Computed values

Experiment gives YPdBi (F-43m) a = 6.63 Å (half-Heusler (MgAgAs type), single crystal, X-ray diffraction). When half-Heusler YPdBi (F-43m) is calculated with DFT-PBEsol, the density is 9.230 g/cm³, the mean distance to the nearest neighbour is 2.869 Å, the lattice constant a is 6.626 Å and the mean distance from the Pd site to its 8 nearest neighbours is 2.869 Å.
We ran DFT-PBEsol on BiNiSc (F-43m) (lattice fixed to that of YNiBi) and found that its mean distance to the nearest neighbour is 2.767 Å and its mean distance from the Sc site to its 4 nearest neighbours is 2.767 Å.
When smithsonite (ZnCO3) (R-3c) is calculated with rSCAN, the calculated smallest direct gap is 5.360 eV.
In the lab, unstrained AlN (wurtzite, P63mc) shows a band gap of 6.2 eV (300 K, direct). When wurtzite AlN ((0001) in-plane biaxial strain of -1.5%) is calculated with HSE06@PBE, the calculated smallest direct gap is 5.871 eV.
Experimentally, BiAgCs2Br6 (Fm-3m) has a band gap of 2.19 eV (double perovskite, earlier high-pressure experiment). When BiAgCs2Br6 double perovskite is calculated with HSE06@PBE, the calculated band gap is 2.16 eV.
We ran PBEsol on HSE06 bands with spin–orbit coupling on GeSiC2 (P-4m2) (+1% biaxial strain in the (100) plane) (remark: doubtful) and found that its electron mobility at 300 K (mean over directions) is 1219 cm²/(V s), its electron mobility at 300 K (in the strained plane, on average) is 1362 cm²/(V s), its electron mobility at 300 K (normal to the strained plane) is 934.4 cm²/(V s), its hole mobility at 300 K (mean over directions) is 493.7 cm²/(V s), its hole mobility at 300 K (in the strained plane, on average) is 233.6 cm²/(V s) and its hole mobility at 300 K (normal to the strained plane) is 1014 cm²/(V s).
When RuC2 (Pmmn) is calculated with DFT-PBEsol, the density is 7.489 g/cm³, the mean distance to the nearest neighbour is 1.686 Å, the lattice constant a is 2.542 Å, the lattice constant b is 4.321 Å, the lattice constant c is 5.050 Å and the mean distance from the C site to its 3 nearest neighbours is 1.475 Å.
When C15 W2Hf is calculated with DFT-r2SCAN, the density of states within about 0.2 eV of the Fermi level is 0.366 states/eV per atom.
When CoTe (P63/mmc) is measured, the formation enthalpy is -37.6 kJ/mol (NiAs type, 298 K). We ran PET-OMat-S (machine-learned potential) on CoTe (P63/mmc) and found that its energy of formation is -0.06 eV per atom.
In experiments on unstrained SiC (6H, P63mc), the density is 3.21 g/cm³ (calculated from cell, X-ray). In experiments on unstrained SiC (α, 6H, P63mc), a = 3.073, c = 15.07 Å. We ran DFT-PBEsol on 6H-SiC (P63mc) (uniaxially strained by -1.5% along [0001]) and found that its lattice constant a is 3.083 Å, its lattice constant c is 14.88 Å, its density is 3.262 g/cm³, its mean distance to the nearest neighbour is 1.871 Å, its shortest distance from C to its first shell of neighbours is 1.869 Å and its longest distance from C to its first shell of neighbours is 1.883 Å.
When Ni2C (I4/mcm) is calculated with DFT-PBEsol, the Drude plasma energy (mean over directions) is 2.906 eV, the Drude plasma energy (in the basal plane) is 3.243 eV, the Drude plasma energy (along c) is 2.073 eV, the resistivity times mean free path, ρλ (mean over directions) is 21.13 10⁻¹⁶ Ω m² and the resistivity times mean free path, ρλ (in the basal plane) is 16.91 10⁻¹⁶ Ω m².
When A15 V3Si (Pm-3n) is calculated with LDA (VWN), the density of states within about 0.2 eV of the Fermi level is 1.531 states/eV per atom.
When CuW3 (Pm-3m) is calculated with DFT-PBEsol, the volume is 14.6 Å³ per atom.
When VWC2 (P-6m2) is calculated with DFT-PBEsol, the lowest optical phonon at the zone centre (negative if imaginary) is 250.3 cm⁻¹, the resistivity from phonons at 300 K (in the basal plane) is 22.42 μΩ cm, the resistivity from phonons at 300 K (along c) is 6.642 μΩ cm, the electron-phonon coupling constant λ is 0.449 and the electrons' mean free path at 300 K is 7.511 nm.
We ran PET-MAD-S 1.6 (machine-learned potential) on Ru2Nb4CN (P-3m1) and found that its shear modulus (Hill average) is 61.70 GPa, its Young's modulus (Hill average) is 170.0 GPa, its elastic constant C11 is 361.5 GPa, its elastic constant C12 is 117.6 GPa, its elastic constant C13 is 184.9 GPa and its elastic constant C33 is 404.8 GPa.
We ran DFT-PBEsol on rock-salt HfC (Fm-3m) (remark: without LO-TO splitting) and found that its top optical phonon is 452 cm⁻¹.
As measured, unstrained Sb (gray, R-3m) has a resistivity of 39 μΩ cm (298 K). When rhombohedral Sb (biaxially strained by -2.25% in the (10-10) plane, cell otherwise fixed) is calculated with DFT-PBEsol (remark: doubtful), the resistivity at 300 K is 24.7 μΩ cm.
We ran PBE0@PBE on PbMg3Se4 (P-43m) (lattice fixed to that of Mg3HgSe4) and found that its calculated band gap is 2.46 eV.
When MoRu2Al (Fm-3m) is calculated with DFT (LDA), the mean Fermi velocity is 2.404 10⁵ m/s, the shear modulus (Hill average) is 98.53 GPa, the Young's modulus (Hill average) is 264.5 GPa, the elastic constant C11 is 375.2 GPa, the elastic constant C12 is 231.2 GPa and the elastic constant C44 is 121.6 GPa.
We ran DFT-r2SCAN on γ-CuTi-type AgZr (at 3 GPa) and found that its density of states within about 0.2 eV of the Fermi level is 0.527 states/eV per atom, its mean Fermi velocity is 5.173 10⁵ m/s, its Drude plasma energy (mean over directions) is 4.598 eV, its Drude plasma energy (in the basal plane) is 4.744 eV, its Drude plasma energy (along c) is 4.290 eV and its resistivity times mean free path, ρλ (mean over directions) is 13.04 10⁻¹⁶ Ω m².
We ran r²SCAN+D4 on β-cristobalite SiO2 (I-42d) (remark: doubtful: it includes the strain energy of another functional's geometry) and found that its energy relative to the rutile structure is -87.03 meV/atom.
Measurements on B (phase not stated) find a Young's modulus of 441 GPa (approximate). Measurements on B (β-rhombohedral (R-105), R-3m) find a shear modulus of 203 GPa (sound velocity). When α-rhombohedral B is calculated with DFT-PBEsol, the shear modulus (Hill average) is 204.1 GPa, the Young's modulus (Hill average) is 466.9 GPa, the elastic constant C11 is 471.4 GPa, the elastic constant C12 is 113.2 GPa and the elastic constant C13 is 46.95 GPa.
Experiment gives unstrained Li2O (Fm-3m) a volume of 8.19 Å³/atom (diffraction). When Li2O (Fm-3m) (+2% biaxial strain in the (001) plane) is calculated with DFT-PBE, the volume is 8.9 Å³ per atom.
When α-MgH2 (P42/mnm) (uniaxially strained by +1% along [110]) is calculated with DFT-PBEsol, the transverse speed of sound in a polycrystal is 4.754 km/s and the elastic Debye temperature is 725.3 K.